compound	symmetry	system	method	volume per atom [Å^3/atom]	measured
VRh	Cmmm	-	PBEsol	13.2	VRh (P4/mmm): volume = 13.58 Å³/atom (diffraction)
Ba5AuZn4 intermetallic	P4/mmm	-1.5% uniaxial strain along [100]	HSE06	34.3	-